{"compound": "WS2", "system": "sheet, +2% biaxial strain in its plane", "method": "Stillinger-Weber (force field)", "energy relative to the unstrained cell [meV/atom]": 10.37, "mean in-plane stress, positive in tension [N/m]": 2.831}
{"compound": "orthorhombic perovskite yttrium scandate", "system": "under biaxial strain of +1.5% in the (001) plane", "method": "PBE", "hole mass (harmonic mean over directions) [m_e]": 1.020, "energy relative to the unstrained cell [meV/atom]": 4.734, "mean in-plane stress, positive in tension [GPa]": 4.210}
{"compound": "SnSe", "system": "sheet, +0.75% biaxial strain in its plane", "method": "PBE", "mean distance to the nearest neighbour [Å]": 2.714, "height between the outermost atoms [Å]": 2.720, "shortest distance from Se to its first shell of neighbours [Å]": 2.714, "longest distance from Se to its first shell of neighbours [Å]": 3.074}
{"compound": "HfMnW", "space_group": "Imma, #74", "method": "PBE", "formation energy [eV/atom]": -0.19}
{"compound": "B2NAs", "space_group": "P-6m2, #187", "method": "rev-vdW-DF2", "formation energy [eV/atom]": 0.69}
{"compound": "Pb2SSe", "space_group": "R-3m", "lab value": "PbS0.5Se0.5 (alloy, Fm-3m): band gap = 0.33 eV (300 K)", "method": "HSE06@PBE", "calculated smallest direct gap [eV]": 0.598}
{"compound": "sodium iodide", "space_group": "Fm-3m, #225", "system": "P = 1 GPa", "lab value": "NaI (rock salt, Fm-3m) at ambient pressure: band gap = 5.9 eV (mostly low-temperature values)", "method": "HSE06", "calculated smallest direct gap [eV]": 4.859}
{"compound": "YCd4SbO4", "space_group": "P4/mmm", "method": "r2SCAN", "calculated band gap [eV]": 0.18}